Zn$_3$NiGdCe [Pmm2, orthorhombic], 1 + 1 superlattice by GGA-PBEsol → volume 19 Å³ per atom
ordered Mo$_{0.5}$W$_{0.5}$N [P$\bar{6}$m2, hexagonal], 1 + 1 superlattice by DFT-LDA → volume 10 Å³ per atom
Ru$_3$AsP [P3m1, trigonal], 1 + 1 superlattice by r2SCAN meta-GGA → volume 15 Å³ per atom
CuAuCs$_2$TeSe [Cm, monoclinic], 1 + 1 superlattice by HSE06 hybrid DFT → volume 42 Å³ per atom
ordered V$_3$Al$_{0.5}$Ga$_{0.5}$ [Pm$\bar{3}$, cubic], 1 + 1 superlattice by PET-OMat-S (machine-learned potential) → volume 14 Å³ per atom
Ti2Al3Pt3 [R-3m], 1 + 1 superlattice by PET-OMat-S (machine-learned potential) → volume 15 Å³ per atom
BiSnTl [P3m1, trigonal] by PET-OMAD-S (machine-learned potential) → volume 29 Å³ per atom
Pd$_5$Ni$_5$Fe$_2$ [Pmma, orthorhombic], 2 + 2 superlattice by PET-OMat-S (machine-learned potential) → volume 13 Å³ per atom
rock-salt CdS [Fm$\bar{3}$m, cubic] by r2SCAN meta-GGA → volume 20 Å³ per atom; vs experiment: CdS (F-43m): volume 24.81 Å³/atom (diffraction)
MnMoTaGe [F$\bar{4}$3m, cubic] by GGA-PBEsol → volume 14 Å³ per atom
Ag$_2$SiTeSe$_2$ [Cmc2$_1$, orthorhombic] by SevenNet-0+D3(BJ) (machine-learned potential) (remark: doubtful: it relaxed to a cell whose proportions differ from the given one's by over 8%) → volume 26 Å³ per atom
Zr2Ti2Ag [Cmme], 2 + 2 superlattice by MACE-MPA-0 (machine-learned potential) (remark: doubtful: it relaxed to a cell whose proportions differ from the given one's by over 8%) → volume 20 Å³ per atom
ordered Sn$_{0.125}$Ge$_{0.125}$Si$_{0.75}$ [P222$_1$, orthorhombic], 2 + 2 superlattice by HSE06 hybrid DFT → volume 22 Å³ per atom
Al$_4$PtNi [P4/mmm, tetragonal], 1 + 1 superlattice by MACE-MPA-0 (machine-learned potential) → volume 16 Å³ per atom
WB2 [R-3m] by HSE06 hybrid DFT → volume 9 Å³ per atom; vs experiment: WB2 (P6/mmm): volume 8.03 Å³/atom (diffraction)
NbVCr4 [F-43m], 1 + 1 superlattice by revTPSS → volume 13 Å³ per atom
TiPtCuAu [I-4m2] by GGA-PBEsol → volume 15 Å³ per atom
GaNbZr [P4/nmm, tetragonal] by SCAN → volume 19 Å³ per atom
Au$_5$Ti [Cmmm, orthorhombic] by PET-OMat-S (machine-learned potential) → volume 18 Å³ per atom
Ta4CoNi [Cmme], 1 + 1 superlattice by PET-OMat-S (machine-learned potential) → volume 16 Å³ per atom
CVMo [P3m1], 1 + 1 superlattice by AM05 → volume 11 Å³ per atom
Hf$_2$YC$_3$ [P$\bar{3}$m1, trigonal] by GGA-PBEsol → volume 13 Å³ per atom
ZnMnSr$_2$O$_2$SeS [P3m1, trigonal], 2 + 2 superlattice by GGA-PBEsol → volume 20 Å³ per atom
CuInRb$_2$Cl$_6$ [Fm$\bar{3}$m, cubic] by MACE-MPA-0 (machine-learned potential) → volume 27 Å³ per atom
Al$_2$Co$_2$Ge [P$\bar{3}$m1, trigonal] by GGA-PBEsol → volume 13 Å³ per atom
HfFe2Al [Fm-3m] by PET-OMat-S (machine-learned potential) → volume 14 Å³ per atom
W$_2$TiTa [P4/mmm, tetragonal], 1 + 1 superlattice by EAM (force field) → volume 17 Å³ per atom
rock-salt ZnTe [Fm$\bar{3}$m, cubic] by SG4 → volume 22 Å³ per atom; vs experiment: ZnTe (F-43m): volume 28.22 Å³/atom (diffraction)
Cr8InGa [P4/m], 1 + 1 superlattice by DFT-LDA (remark: not the ground state; doubtful) → volume 12 Å³ per atom
PbSnTe$_2$ [P4/mmm, tetragonal], 3 + 3 superlattice by GGA-PBEsol → volume 32 Å³ per atom
Mn$_2$WReTa$_4$ [Pmm2, orthorhombic] by r2SCAN+rVV10 → volume 15 Å³ per atom
LaScW2Fe2 [Pmna], 2 + 2 superlattice by r2SCAN meta-GGA (remark: doubtful: it relaxed to a cell whose proportions differ from the given one's by over 8%) → volume 18 Å³ per atom